First-principles data

At the HSE06@PBE level, Hf2S6Zr (space group C2/m) shows a computed band gap of 1.69 eV. According to HSE06@PBE, a 2D sheet of HfSe8Zr3 (space group P-3m1) (thickness of 3 layers) has a computed band gap of 1.05 eV. At the RPBE level, the (100) surface of Mo2Nb (space group Fmmm) (4.8 Å thick film) shows a computed band gap of 0.00 eV. According to LDA, the (010) surface of GaIn2P3 (space group Imm2) (6.1 Å thick film) has a computed band gap of 0.45 eV. According to BLYP, hafnium nitride (space group P6_3/mmc) has a computed band gap of 0.00 eV. When HfN (Fm-3m) is measured, the band gap is 0 eV (a metal, no gap). At the HSEsol level, the (001) surface of magnesium telluride (space group Fm-3m) (17.9 Å thick film) shows a computed band gap of 1.19 eV. Measurements on bulk MgTe (F-43m) find a band gap of 3.67 eV (2 K). At the HSE06@PBE level, a 2D sheet of MgP2S6Sn (space group C2) (thickness of 2 layers) shows a computed band gap of 2.44 eV. According to HSE06+D3(BJ), the (10-10) surface of MgNa2Pb (space group P6_3/mmc) (4.5 Å thick film) has a computed band gap of 0.48 eV. In experiments on bulk MgNa2Pb (P63/mmc), the band gap is 0 eV (metallic, no gap). According to HSE06, BiSbTe3 (space group R3m) has a computed band gap of 0.32 eV. According to HSE06@PBE, F6SnTl2 (space group P-3m1) has a computed band gap of 5.63 eV. According to LDA, FeB-type hafnium monosilicide has a computed band gap of 0.00 eV. According to HSE06, the (010) surface of lead telluride (space group P6_3/mmc) (7.7 Å thick film) has a computed band gap of 1.09 eV. As measured, bulk PbTe (rock salt, Fm-3m) has a band gap of 0.19 eV (4 K, earlier experiment). According to r2SCAN+D3(BJ)-ATM, the (010) surface of InN2Sc (space group Cm) (5.3 Å thick film) has a computed band gap of 1.29 eV. At the PBEsol+D3 level, the (11-20) surface of MgTe2Zn (space group R3m) (6.6 Å thick film) shows a computed band gap of 2.05 eV. At the HSE06@PBE level, Ga2SSe (space group P3m1) shows a computed band gap of 1.95 eV. According to PBE, the (11-20) surface of Cd2IP (space group P3m1) (4.3 Å thick film) has a computed band gap of 2.37 eV. According to PBE+D3(BJ), a 2D sheet of ClIn2N (space group Pmn2_1) (thickness of 2 layers) has a computed band gap of 1.03 eV. At the PBE level, the (110) surface of B2 LaZn (8.0 Å thick film) shows a computed band gap of 0.00 eV. In experiments on bulk LaZn (B2, Pm-3m), the band gap is 0 eV (a metal, no gap). According to LDA, the (0001) surface of VGe2 (space group P6222) (4.4 Å film) has a computed band gap of 0.00 eV. At the PBE level, the (100) surface of monoclinic gallium oxide (6.1 Å thick film) shows a computed band gap of 2.09 eV. Measurements on bulk Ga2O3 (β, C2/m) find an optical gap of 4.7 eV (single crystal, (100) face, UV transmission). At the PBE level, 6H-ZnS (space group P63mc) shows a computed band gap of 2.04 eV. Experimentally, it has a band gap of 3.84 eV (6H). At the PBEsol level, the (001) surface of bcc iron (space group Im-3m) (7.2 Å thick film) shows a computed band gap of 0.00 eV. When bulk Fe (Im-3m) is measured, the band gap is 0 eV (a metal, no gap). According to PW91, the (0001) surface of HfZr3 (space group P6_3/mmc) (10.2 Å thick film) has a computed band gap of 0.00 eV. According to revPBE, In4Sb3As (space group P-43m) has a computed band gap of 0.00 eV.